Calculated properties

orthorhombic HoB2C in Pbam, orthorhombic; DFT (PBE); cell volume per atom: 10.6 Å^3/atom
beta-PbO2 in P42/mnm; DFT (PBE); cell volume per atom: 14.8 Å^3/atom; vs experiment: volume = 13.88 Å³/atom (diffraction)
orthorhombic GdAsS in Pnma, orthorhombic; r2SCAN meta-GGA; cell volume per atom: 21.4 Å^3/atom
NaTaSe3 in Pnma, no spin; r2SCAN meta-GGA; cell volume per atom: 24.4 Å^3/atom
rhombohedral Ni3Zn2F12 in R-3, rhombohedral; r2SCAN+U; cell volume per atom: 11.2 Å^3/atom
triclinic Nb2TiBr6 in P1, triclinic; r2SCAN+D4; cell volume per atom: 26.1 Å^3/atom
cubic Al2IrNa in Fm-3m, cubic; r2SCAN meta-GGA; cell volume per atom: 15.1 Å^3/atom
monoclinic Ba2TeSe3 in C2, monoclinic; r2SCAN+rVV10; cell volume per atom: 32.9 Å^3/atom
monoclinic EuNa4Si2S6 in C2/m, monoclinic; DFT (PBE); cell volume per atom: 22.8 Å^3/atom
monoclinic TaLiNa2O4 in P2/c, monoclinic; DFT (PBE); cell volume per atom: 11.4 Å^3/atom
monoclinic AgAsSeS in Pc, monoclinic; r2SCAN meta-GGA; cell volume per atom: 22.6 Å^3/atom
tetragonal Be2Li2NaH7 in I4/mmm, tetragonal; r2SCAN meta-GGA; cell volume per atom: 7.2 Å^3/atom